| crystal | symmetry | system | theory | remark | result | experiment |
|---|---|---|---|---|---|---|
| Al$_2$CdTe$_4$ | P$\bar{4}$2m | Mg$_{Al}$, 1 out of 8 | DFT-r2SCAN | - | lattice constant a 5.997 Å; cell length c 6.461 Å; mean distance between the dopant and its 4 nearest neighbours 2.803 Å; relative change in volume per atom 0.882 % | - |
| Mg2Cd3Zn3S8 | Pm | neutral Cd vacancy (site 1 of 3), 32-atom cell, from the pure elements | SevenNet-0 (machine-learned potential) | - | formation energy 3.16 eV | - |
| K2MgC2O6 | R-3m | neutral Mg vacancy, 44-atom cell | DFT-PBEsol | doubtful: the moment doesn't fit the electron count, so bands are partly filled on this k-mesh | net spin magnetisation per cell 1.78 Bohr magnetons; maximum site-projected spin moment 0.072 Bohr magnetons | - |
| (001) TiCaF$_6$ surface | Fm$\bar{3}$m | 12.3 Å slab | BEEF-vdW | - | ionization potential 9.56 eV | - |
| (010) ordered MgS$_{0.2}$Se$_{0.8}$ surface | Immm | 5.4 Å slab | vdW-DF | doubtful: it includes the strain energy of another functional's geometry | specific surface energy 0.35 J/m^2 | - |
| LaCoIrGe2 | I-4m2 | - | DFT-HSE06 | - | electronic density of states near the Fermi level (within about 0.4 eV) 0.282 states/eV per atom | - |
| scheelite-type VLuO$_4$ | I4$_1$/a | Dy$_{Lu}$, 12.5% Dy doping | DFT-PBEsol | - | lattice constant a 4.961 Å; cell length c 10.97 Å; mean distance between the dopant and its 8 nearest neighbours 2.341 Å; relative change in volume per atom 0.516 % | - |
| Ga$_5$Cu$_6$Sc$_3$ | C2/m | - | SOGGA | - | electronic density of states near the Fermi level (within about 0.4 eV) 0.504 states/eV per atom | - |
| V$_2$NbTa$_2$N$_5$ | P3m1 | Nb$_{Ta}^{0}$ (site 2 of 2), periodic cell with 40 atoms | DFT-PBEsol | - | electronic density of states near the Fermi level (within about 0.4 eV) 0.167 states/eV per atom | - |
| In$_5$MgSe$_8$ | I$\bar{4}$m2 | C$_{i}^{0}$, periodic cell with 28 atoms | HISS | - | electronic density of states near the Fermi level (within about 0.4 eV) 0.065 states/eV per atom | - |
| ordered InP$_{0.75}$As$_{0.25}$ | P3m1 | Ge$_{In}$ (site 4 of 8), 1 out of 24 | DFT-PBEsol | doubtful | net spin magnetisation per cell 0.370 Bohr magnetons; maximum site-projected spin moment 0.046 Bohr magnetons | - |
| (11$\bar{2}$0) ordered Ta$_2$Ga$_{0.5}$Al$_{0.5}$C surface | P$\bar{6}$m2 | 6.2 Å slab | DFT-HSE06 | - | workfunction 3.78 eV | - |
| (001) MnTiSb surface | P4/nmm | 12.1 Å slab | GAM | - | electronic density of states near the Fermi level (within about 0.2 eV) 0.564 states/eV per atom | - |
| Sn$_2$GeS$_2$Se$_4$ | C2/m | free-standing 2D crystal, number of layers: 1 | PET-OMat-S+D3(BJ) (machine-learned potential) | - | energy of cleavage 0.36 J/m^2 | - |
| (110) MoTaN surface | P4/nmm | 8.7 Å slab | r²SCAN+SOC | - | workfunction 3.76 eV | - |
| Hf3TiSe5Te3 | P3m1 | Sb substituting for Se (site 5 of 5), 5% Sb | TASK | - | electronic density of states near the Fermi level (within about 0.4 eV) 0.211 states/eV per atom | - |
| ordered ScSbS$_{1.5}$Se$_{1.5}$ | R3m | N$_{S}$ (site 1 of 3), 1 out of 12 | r²SCAN+D3(BJ) | doubtful | substitution energy E$_{sub}$ 2.66 eV | - |
| (100) TlSbF$_6$ surface | C2/m | 3.8 Å slab | DFT-PBEsol | - | calculated minimum direct band gap 5.008 eV | - |
| Sn$_3$ZrS$_8$ | P2/m | - | DFT (LDA) | - | calculated band gap 0.26 eV | - |
| Ni2AgAl3 | P3m1 | (11-20) surface, 8.3 Å film | DFT-r2SCAN | - | ⟨d$_{NN}$⟩ 2.420 Å; film thickness t from the outermost nuclear positions 7.122 Å; shortest interatomic distance 2.277 Å | - |
| In5N2PAs2 | Cm | Sb substituting for As, 1 in 6 | DFT-PBEsol | - | substitution energy E$_{sub}$ 0.71 eV | - |
| Hf3Zr3CoIn2 | P-62m | - | MACE-MPA-0 (machine-learned potential) | - | volume 21.1 Å3/atom | - |
| Co$_3$Zr$_2$Si$_4$ | Cmce | - | r²SCAN+rVV10 | doubtful: it includes the strain energy of another functional's geometry | ΔE$_f$ -0.76 eV/atom | - |
| In$_6$OsFe | Pmn2$_1$ | - | DFT-PBEsol | doubtful: the gap is so narrow that the bands may be inverted | directionally averaged hole effective mass (harmonic mean) 0.949 m0 | - |
| Ga$_2$ZnIr$_3$Mg$_3$ | P$\bar{6}$2m | Pt$_{Ir}$, 1 out of 9 | rMS-RPBEl | - | electronic density of states near the Fermi level (within about 0.4 eV) 0.295 states/eV per atom | - |
| SnPt2STe2Se3 | Cm | - | HSE06+D3(BJ) | doubtful: it includes the strain energy of another functional's geometry | ΔE$_f$ -0.39 eV/atom | - |
| GaTe | R$\bar{3}$m | - | rVV10 | doubtful: it relaxed to a cell whose proportions differ from the given one's by over 8% | volume 31.6 Å3/atom | GaTe (C2/m): volume = 29.94 Å³/atom (diffraction) |
| GaTi$_2$N | P6$_3$/mmc | Si$_{Ga}$, 1 out of 8 | DFT-PBEsol | - | lattice constant a 2.972 Å; cell length c 13.15 Å; mean distance between the dopant and its 12 nearest neighbours 2.845 Å; relative change in volume per atom -0.658 % | - |
| SnCdPb$_2$Te$_4$ | P2/m | As$_{Te}$ (next to 1 Cd, 3 Pb and 2 Sn), 4.17% As doping | DFT-r2SCAN | doubtful: the cells may differ in a second way, such as a distortion that only some of them made, so their differences needn't come from the stated change | lattice constant a 7.819 Å; b-axis lattice constant 4.464 Å; cell length c 7.897 Å; relative change in volume per atom -0.254 % | - |
| Co2CuAl3 | P4/mmm | Ni substituting for Cu, 1 in 4 | DFT-PBEsol | - | electronic density of states near the Fermi level (within about 0.4 eV) 0.437 states/eV per atom | - |
| RhTiP | P31m | Rh$_{Ti}^{0}$, periodic cell with 27 atoms | DFT-HSE06 | - | electronic density of states near the Fermi level (within about 0.4 eV) 0.410 states/eV per atom | - |
| PbMg$_7$S$_4$Se$_2$Te$_2$ | I4mm | - | DFT-r2SCAN | - | ΔE$_f$ -1.23 eV/atom | - |